DFT results

With r²SCAN+rVV10, we obtain for cesium hexachlorouranate(IV) (#164) a theoretical least direct gap of 1.11 eV.

Calculations on elpasolite Cs$_2$LiLuCl$_6$ with r²SCAN0 yield a theoretical least direct gap of 7.83 eV, a density of 3.90 g/cm³ and an energy above competing phases of -18 meV/atom.

Calculations on BaCo(CO$_3$)$_2$ (#148) with DFT (r2SCAN) yield a theoretical least direct gap of 1.79 eV.

Calculations on Na$_2$CuAlAs$_2$ (#49) with hybrid DFT (HSE06) yield a theoretical least direct gap of 1.34 eV.

With hybrid DFT (HSE06), we obtain for cadmium(II) fluoride (#194) a theoretical least direct gap of 4.51 eV, a density of 6.72 g/cm³ and an energy above competing phases of 206 meV/atom. In the lab, CdF2 (Fm-3m) shows a smallest direct gap of 8.7 eV and a density of 6.33 g/cm³ (298 K).

With r²SCAN+U, we obtain for Li$_4$Fe$_5$(PO$_4$)$_6$ (#2) a theoretical least direct gap of 1.80 eV.

Calculations on BiZnO$_2$Br (#99) with hybrid DFT (HSE06) yield a theoretical least direct gap of 3.94 eV.

With PBE0, we obtain for CsCl-type CsAu (Pm-3m) a theoretical least direct gap of 2.59 eV and a density of 6.55 g/cm³. Experimentally, it has a density of 7.065 g/cm³ (CsCl type).